crystal	space group	case	lab value	method	remark	result
TiNb2B4	Immm, No. 71	-	-	r²SCAN	-	electron-phonon mass enhancement parameter λ 0.197; electron mean free path λ (300 K) 20.20 nm
ZrMoN	P4/nmm	-1% uniaxial strain along [110]	-	r²SCAN	-	electron-phonon mass enhancement parameter λ 0.484; electron mean free path λ (300 K) 7.480 nm
TiAg2Al3	Pm, No. 6	in the TiCu2Al3 lattice	-	GGA-PBEsol	-	electron-phonon mass enhancement parameter λ 0.228; electron mean free path λ (300 K) 13.40 nm
RuB2	Pmmn, No. 59	(010)-plane biaxial strain: -0.5%	unstrained RuB2 (Pmmn): electron–phonon coupling constant = 0.45 (polycrystal, by McMillan's formula, McMillan formula)	r²SCAN	-	electron-phonon mass enhancement parameter λ 0.390; electron mean free path λ (300 K) 9.180 nm
Ti2CN	Pnnm, No. 58	-	-	GGA-PBEsol	-	electron-phonon mass enhancement parameter λ 0.891; electron mean free path λ (300 K) 2.715 nm
PtCu	Cmcm	-	-	GGA-PBEsol	-	electron-phonon mass enhancement parameter λ 0.274; electron mean free path λ (300 K) 10.03 nm
Y6Al2C	Fm-3m, No. 225	in the Y6Al2O lattice	-	GGA-PBEsol	-	electron-phonon mass enhancement parameter λ 0.467; electron mean free path λ (300 K) 4.259 nm
IrAgCu2	Pmm2	-	-	r²SCAN	-	electron-phonon mass enhancement parameter λ 0.622; electron mean free path λ (300 K) 5.406 nm
RuRh2Al4	Cmmm, No. 65	-	-	r²SCAN	-	electron-phonon mass enhancement parameter λ 0.317; electron mean free path λ (300 K) 11.02 nm
MgYInCu	F-43m	on the lattice of MgYAgCu	-	r²SCAN	-	electron-phonon mass enhancement parameter λ 0.367; electron mean free path λ (300 K) 9.306 nm
NbVMo2	F-43m, No. 216	-	-	r²SCAN	doubtful: two programs disagree under PBEsol	electron-phonon mass enhancement parameter λ 0.318
Hf4O	Pm-3m	-	-	r²SCAN	-	electron-phonon mass enhancement parameter λ 0.374; electron mean free path λ (300 K) 5.768 nm
Y3InO	Pm-3m, No. 221	in the Y3AlO lattice	-	r²SCAN	-	electron-phonon mass enhancement parameter λ 0.368; electron mean free path λ (300 K) 5.991 nm
YMgAl	Imma	on the lattice of CaMgAl	-	GGA-PBEsol	-	electron-phonon mass enhancement parameter λ 0.460; electron mean free path λ (300 K) 3.963 nm
IrPtCuAl	F-43m	-	-	r²SCAN	-	electron-phonon mass enhancement parameter λ 0.150; electron mean free path λ (300 K) 24.42 nm
TaNb2Ru	F-43m, No. 216	in the TaV2Ru lattice	-	GGA-PBEsol	-	electron-phonon mass enhancement parameter λ 0.241; electron mean free path λ (300 K) 15.74 nm
Ni5ZnAl2	Cmmm	-	-	r²SCAN	-	electron-phonon mass enhancement parameter λ 0.101; electron mean free path λ (300 K) 19.63 nm
LaRuNi	Imma, No. 74	-	-	r²SCAN	-	electron-phonon mass enhancement parameter λ 0.407; electron mean free path λ (300 K) 4.144 nm
YCu5	F-43m, No. 216	-	-	GGA-PBEsol	-	electron-phonon mass enhancement parameter λ 0.321; electron mean free path λ (300 K) 6.429 nm
CaAgCu4	F-43m, No. 216	-	-	r²SCAN	-	electron-phonon mass enhancement parameter λ 0.271; electron mean free path λ (300 K) 13.15 nm
Co2HfSi2	I4/mmm, No. 139	+3% biaxial strain parallel to (100), zero out-of-plane strain	-	GGA-PBEsol	-	electron-phonon mass enhancement parameter λ 0.245; electron mean free path λ (300 K) 8.442 nm
Al4N2PSb	Pm, No. 6	-	-	GGA-PBEsol	doubtful	electron-phonon mass enhancement parameter λ 0.751; electron mean free path λ (300 K) 8.255 nm
W3Zn	Pm-3n, No. 223	in the Nb3Zn lattice	-	GGA-PBEsol	-	electron-phonon mass enhancement parameter λ 0.643; electron mean free path λ (300 K) 2.954 nm
Zr3Ir2NiZnAl2	Amm2, No. 38	in the Ti3Ir2NiZnAl2 lattice	-	GGA-PBEsol	doubtful	electron-phonon mass enhancement parameter λ 0.622
L21 AuAgZn2	-	-	-	r²SCAN	-	electron-phonon mass enhancement parameter λ 0.455; electron mean free path λ (300 K) 13.62 nm
YCu4Al	F-43m	on the lattice of ScCu4Al	-	GGA-PBEsol	doubtful	electron-phonon mass enhancement parameter λ 0.092; electron mean free path λ (300 K) 23.08 nm
TiMo2	Fd-3m, No. 227	-	-	r²SCAN	-	electron-phonon mass enhancement parameter λ 0.292; electron mean free path λ (300 K) 9.866 nm
Nb3W5	Cmmm, No. 65	-	-	GGA-PBEsol	-	electron-phonon mass enhancement parameter λ 0.207; electron mean free path λ (300 K) 21.93 nm
TaAu	Cmme	-	-	r²SCAN	-	electron-phonon mass enhancement parameter λ 0.595; electron mean free path λ (300 K) 6.603 nm
LaYAl2	Amm2, No. 38	in the LaYGa2 lattice	-	GGA-PBEsol	-	electron-phonon mass enhancement parameter λ 0.544; electron mean free path λ (300 K) 2.700 nm
B2 RuAl	-	-	-	GGA-PBEsol	-	electron-phonon mass enhancement parameter λ 0.358; electron mean free path λ (300 K) 9.000 nm
Ir7Rh	Fm-3m, No. 225	-	-	r²SCAN	-	electron-phonon mass enhancement parameter λ 0.433; electron mean free path λ (300 K) 7.649 nm